Mg$_{2}$TiSiO$_{6}$ in R3, no. 146, -2% [1$\bar{1}$00] uniaxial strain
functional: PET-MAD-S 1.6 (machine-learned potential)
strain energy: 3.851 meV atom⁻¹
uniaxial stress (tension positive): -6.549 GPa

Pb$_{2}$Ge$_{5}$Si$_{5}$ in P3m1, no. 156, +1.6% (0001) biaxial strain
functional: MACE-MPA-0 (machine-learned potential)
volume per atom: 25 Å³/atom

Nb$_{3}$MoS$_{7}$Se in P3m1, no. 156
functional: rev-vdW-DF2
remark: doubtful
DOS within ~0.4 eV of E$_{F}$: 0.532 states/eV per atom

PNbS$_{4}$ in I$\bar{4}$, no. 82
functional: PBEsol
ρ: 2.864 g/cm³
mean nearest-neighbour (NN) spacing: 2.162 Å
a-axis length: 5.555 Å
c: 9.475 Å
P-site bond length averaged over the 4 nearest neighbours: 2.131 Å

C2Si3 in Cm, -2.4% uniaxial strain along [100]
functional: non-SCC DFTB (tight binding)
volume per atom: 14 Å³/atom

Ti$_{4}$NiP in P4/mcc, no. 124
functional: PBE
remark: doubtful: it includes the strain energy of another functional's geometry
formation enthalpy: -0.6 eV per atom

GeSnSe$_{4}$ in Imma, no. 74
functional: PBEsol
formation enthalpy: -0.2 eV per atom

Pb$_{3}$Si$_{2}$C$_{3}$ in Pm, no. 6
functional: PET-MAD-S 1.6 (machine-learned potential)
remark: without LO-TO splitting
highest-frequency Γ mode without LO–TO splitting: 1830 1/cm

La$_{2}$FeAlO$_{6}$ in Fm$\bar{3}$m, no. 225, P = 2.5 GPa
functional: HSE06
largest local spin magnetic moment μ$_{spin}$: 2.894 Bohr magnetons

Ta$_{3}$VO$_{10}$ in Amm2, no. 38
functional: PBE
volume per atom: 17 Å³/atom

LiCu$_{2}$ in P$\bar{3}$m1, no. 164
functional: PET-OMAD-S (machine-learned potential)
remark: without LO-TO splitting
highest-frequency Γ mode without LO–TO splitting: 402 1/cm

Zr$_{2}$TaTiSi$_{4}$ in Pm, no. 6, uniaxial [100] strain of +3%, laterally clamped
functional: PBEsol
mean nearest-neighbour (NN) spacing: 2.549 Å
d$_{min}$(Zr–first shell): 2.705 Å
largest Zr–ligand distance in the first coordination shell: 2.947 Å

Al$_{6}$As$_{2}$PSb$_{3}$ in Cm, no. 8, sheared by +2.25% between the [100] and [010] axes
functional: GLLB-SC
calculated bandgap: 1.2 eV

Pb$_{3}$Ti$_{2}$SnO$_{9}$ in P4/mmm, no. 123
functional: MACE-MPA-0 (machine-learned potential)
remark: without LO-TO splitting
highest-frequency Γ mode without LO–TO splitting: 743 1/cm

TiS$_{2}$ in P$\bar{3}$m1, no. 164, at the lattice parameters of HfS$_{2}$
functional: HSEsol
calculated bandgap: 0.9 eV
measured: unstrained TiS2 (P-3m1): band gap = 0.2 eV (approximate, degenerate semiconductor)

RbLaS2 in R-3m, rhombohedral, -1.6% uniaxial strain along [0001]
functional: PBEsol
a-axis length: 4.282 Å
c: 22.27 Å
ρ: 4.063 g/cm³
mean nearest-neighbour (NN) spacing: 2.994 Å
d$_{min}$(Rb–first shell): 3.329 Å
largest Rb–ligand distance in the first coordination shell: 3.329 Å
measured: unstrained RbLaS2 (R-3m): a = 4.292, c = 22.89 Å (Guinier powder diffraction)

HfSiN2 in P-6m2
functional: PBE
volume per atom: 10 Å³/atom

SrPdGa$_{3}$ in Cmcm, no. 63
functional: LDA
DOS within ~0.2 eV of E$_{F}$: 0.316 states/eV per atom

InAl$_{3}$C$_{3}$ in P$\bar{6}$m2, no. 187, -1.5% [1$\bar{1}$00] uniaxial strain
functional: MACE-MPA-0 (machine-learned potential)
strain energy: 1.684 meV atom⁻¹
uniaxial stress (tension positive): -2.588 GPa

CdCl2-type NiCl$_{2}$
functional: PBEsol
calculated bandgap: 0.9 eV
measured: band gap = 4.7 eV

Zr2Al3C4 in P63/mmc, +2% biaxial strain in the (11-20) plane
functional: PBE
a-axis length: 3.401 Å
c: 22.73 Å
ρ: 4.610 g/cm³
mean nearest-neighbour (NN) spacing: 2.132 Å
d$_{min}$(Zr–first shell): 2.346 Å
largest Zr–ligand distance in the first coordination shell: 2.550 Å
measured: Zr2Al3C4 (P63/mmc): a = 3.34 Å (film, in-plane X-ray diffraction); unstrained Zr2Al3C4 (P63mc): density = 4.73 g/cm³ (ceramic)

Li$_{5}$TaO$_{5}$ in C2/m, no. 12, +1.6% [100] uniaxial strain
functional: HSE06
calculated E$_{g}$ (direct): 5.364 eV

Cs$_{2}$AuSbBr$_{6}$ in P4/mmm, no. 123
functional: r2SCAN
formation enthalpy: -1.2 eV per atom

InAlSb$_{2}$ in R$\bar{3}$m, no. 166
functional: r2SCAN+D4
remark: doubtful: it includes the strain energy of another functional's geometry
formation enthalpy: 0.0 eV per atom

VCoSi in Pnma, no. 62, sheared by +2.25% between the [001] and [010] axes
functional: PET-OMAD-S (machine-learned potential)
strain energy: 2.070 meV atom⁻¹
shear component of the stress tensor: 2.525 GPa

Ca3Ni7Si4 in Pnnm
functional: PBE
calculated E$_{g}$ sampled on the k-grid (possibly larger than the full-zone gap, set to 0 when less than 0.1 eV): 0.00 eV

MgCoO2 in P3m1
functional: PBEsol
remark: not the ground state
formation enthalpy: -1.6 eV per atom

Cu$_{3}$Hg$_{3}$P$_{4}$ in P$\bar{4}$3m, no. 215
functional: PBE+D3(BJ)
DOS within ~0.2 eV of E$_{F}$: 0.651 states/eV per atom

V7FeO12F4 in Amm2
functional: PBE+U
largest local spin magnetic moment μ$_{spin}$: 4.330 Bohr magnetons

Fe$_{3}$Co$_{3}$Zn$_{2}$C$_{2}$ in P4mm, no. 99, -1% (001) biaxial strain
functional: SevenNet-l3i5 (machine-learned potential)
volume per atom: 11 Å³/atom

CrP in P6$_{3}$/mmc, no. 194
functional: PBEsol
net magnetization: 0.6 μ_B/atom

Pb$_{8}$SSe$_{4}$Te$_{3}$ in Pm, no. 6
functional: SCAN
calculated E$_{g}$ (direct): 0.494 eV